Simulation summary

| Crystal | Space group | Case | Method | Remark | Result | lab value |
|---|---|---|---|---|---|---|
| zinc-blende AlAs | F-43m | ε_biax = -0.5% in the (111) plane | DD-r2SCANH | - | calculated lowest direct band-gap energy E_dir 3.182 eV | unstrained AlAs (cubic, F-43m): smallest direct gap 2.95 eV |
| cubic ZrO2 | - | - | HSE06 | - | calculated lowest direct band-gap energy E_dir 5.395 eV | ZrO2 (monoclinic, P21/c): smallest direct gap 5.3 eV (electron energy loss spectroscopy) |
| Mg2SiO4 | P-3m1 | - | AM05 | - | calculated lowest direct band-gap energy E_dir 4.895 eV | Mg2SiO4 (forsterite, Pnma): band gap 8.4 eV (single crystal) |
| Sc2PbTiO6 | R3 | +1.2% biaxial strain in the (0001) plane | PBEsol | - | calculated lowest direct band-gap energy E_dir 2.651 eV | - |
| Sn2Te5 | C2/m | - | GW (G0W0@r2SCAN) | - | calculated lowest direct band-gap energy E_dir 0.952 eV | - |
| Tl4AgBr3I2 | C2/m | on the lattice of Tl4InBr3I2 | optB86b-vdW | - | calculated lowest direct band-gap energy E_dir 2.363 eV | - |
| Ca2Si3O8 | C2/m | - | PBEsol | - | calculated lowest direct band-gap energy E_dir 4.801 eV | - |
| Al3P2As | P63mc | - | HSE06 | - | calculated lowest direct band-gap energy E_dir 2.831 eV; hole effective mass (harmonic mean over directions) 0.361 m0 | - |
| Sr2CaPbTe4 | P2/m | +0.5% [001] uniaxial strain | BEEF-vdW | - | calculated lowest direct band-gap energy E_dir 2.247 eV | - |
| NaGaO2 | I-42d | ε_biax = -1% in the (100) plane | HSE06 | - | calculated lowest direct band-gap energy E_dir 4.541 eV | - |
| Mg2ScTaO6 | R3 | +1.5% biaxial strain in the (0001) plane | PBEsol | - | calculated lowest direct band-gap energy E_dir 4.523 eV | - |
| Cd4BeTe5 | Imm2 | - | Hartree-Fock | - | calculated lowest direct band-gap energy E_dir 7.619 eV | - |
| Sn2GeSTe2 | P3m1 | - | HSE06 | - | calculated lowest direct band-gap energy E_dir 0.698 eV | - |
| CaZnHf2O6 | Imm2 | - | evGW0@r2SCAN | - | calculated lowest direct band-gap energy E_dir 5.224 eV | - |
| cubic perovskite BaZrO3 | - | +1% [001] uniaxial strain | QSGW | - | calculated lowest direct band-gap energy E_dir 5.949 eV | unstrained BaZrO3 (cubic perovskite, Pm-3m): smallest direct gap 4.89 eV (UV-visible transmittance) |
| PdSeO4 | C2/c | +3.6% uniaxial strain along [100], other dimensions held | r²SCAN | - | calculated lowest direct band-gap energy E_dir 1.787 eV | - |
| Rb2MgSiS4 | I-42m | - | r²SCAN | - | calculated lowest direct band-gap energy E_dir 4.337 eV | - |
| Sc4TiO8 | C2/m | ε_biax = -1.5% in the (010) plane | r²SCAN | - | calculated lowest direct band-gap energy E_dir 3.362 eV | - |
| ordered CdS0.8Te0.2 | I-4m2 | - | PBEsol+D3(BJ) | - | calculated lowest direct band-gap energy E_dir 0.571 eV | CdS0.8Te0.2 (alloy, wurtzite, P63mc): optical gap 2.0 eV (film, direct allowed transition, optical transmission) |
| MgH2CdO2Cl2 | P3m1 | - | GW (G0W0@HSE06) | - | calculated lowest direct band-gap energy E_dir 5.819 eV | - |
| YCd2SbO6 | R3 | on the lattice of YCd2BiO6 | GW (G0W0@HSE06) | - | calculated lowest direct band-gap energy E_dir 3.752 eV | - |
| ScInAl2N4 | P-4m2 | +2.4% biaxial strain in (100), no Poisson relaxation | DSH | - | calculated lowest direct band-gap energy E_dir 3.118 eV | - |
| HfGeSe4 | I41/a | - | HISS | doubtful | calculated lowest direct band-gap energy E_dir 0.982 eV | - |
| CsRb2As | Fm-3m | on the lattice of CsK2As | SCAN | - | calculated lowest direct band-gap energy E_dir 1.643 eV | - |
| BaCaTe2 | P63/mmc | - | DD-RSH-CAM | - | calculated lowest direct band-gap energy E_dir 3.164 eV | - |
| Pb2Sn3HgSe6 | Cm | - | r2SCANh | - | calculated lowest direct band-gap energy E_dir 1.032 eV | - |
| Hg2Zn3S5 | R3m | - | GW (G0W0@r2SCAN) | - | calculated lowest direct band-gap energy E_dir 1.491 eV | - |
| CdMgSTe | Pmm2 | - | HSE06 | - | calculated lowest direct band-gap energy E_dir 1.930 eV | - |
| ordered Mg0.5Zn0.5Se | R3m | +3% biaxial strain in (0001), no Poisson relaxation | HSE06 | - | calculated lowest direct band-gap energy E_dir 2.416 eV | - |
| Sn3STe2 | Cm | - | HSE06 | - | calculated lowest direct band-gap energy E_dir 0.441 eV | - |
| LaVO4 | I41/a | at 1.5 gigapascals | HSE06 | - | calculated lowest direct band-gap energy E_dir 4.820 eV | - |
| cubic Na3Sb | - | -1% [001] uniaxial strain | HSE06 | - | calculated lowest direct band-gap energy E_dir 1.092 eV; energy difference ΔE with respect to the unstrained lattice -0.127 meV/atom; uniaxial normal stress (compression negative) -0.107 GPa | unstrained Na3Sb (α, P63/mmc): band gap 1.1 eV |